formula	space group	case	observed	functional	result
Br$_{2}$Cd$_{3}$Cl$_{2}$F$_{2}$	Fmmm	uniaxial strain ε = +1% along [010]	-	PBEsol	longest distance from F to its first shell of neighbours 2.115 Å; mean transverse strain -0.238 %
CoRuSi$_{4}$	R$\bar{3}$m	at 1.5 GPa	-	PBEsol	change in volume -0.781 %
CeCu2SiGe	I4mm	-1.6% (100) biaxial strain	-	PET-OMat-S (machine-learned potential)	volume 16.6 Å³/atom
Hf3ZrO8	P-4m2	-	-	PBE0@PBE	calculated band gap 7.09 eV
orthorhombic La$_{2}$O$_{5}$Ti	-	uniaxial strain ε = -2% along [100]	-	PET-OMat-S (machine-learned potential)	energy relative to the unstrained cell 2.107 meV/atom; uniaxial stress, positive in tension -2.095 GPa
GdScTe$_{2}$	R$\bar{3}$m	uniaxial strain ε = +1.6% along [1$\bar{1}$00]	-	r²SCAN	net moment 1.74 μB/atom
B2 TiAu	Pm-3m	-	a = 3.254 Å (diffraction)	PBEsol	mean distance to the nearest neighbour 2.791 Å; lattice constant a 3.222 Å; mean distance from the Ti site to its 8 nearest neighbours 2.791 Å
RbLiTa2O6	Fm-3m	at 2.5 GPa	-	HSE06@PBE	calculated band gap 4.02 eV
tungsten ditelluride	-	ultrathin sheet, +0.8% in-plane biaxial strain	-	LAK	energy relative to the unstrained cell 1.526 meV/atom; mean in-plane stress, positive in tension 0.834 N/m
Bi$_{2}$Sc$_{4}$SeTe$_{8}$	Cm	-	-	r2SCAN+D3(BJ)	density 6.028 g/cm³; mean distance to the nearest neighbour 2.873 Å; lattice constant a 21.99 Å; lattice constant b 4.168 Å; lattice constant c 11.28 Å; β of the conventional cell 115.2 °
iron carbide	Pnma	(100) in-plane biaxial strain of +0.75%	unstrained Fe3C (Pnma): volume 9.71 Å³/atom (diffraction)	MACE-MPA-0 (machine-learned potential)	volume 9.6 Å³/atom
GaK$_{2}$NaP$_{2}$	Ibam	uniaxial strain ε = -3% along [010]	-	HSE06@PBE	calculated band gap 2.08 eV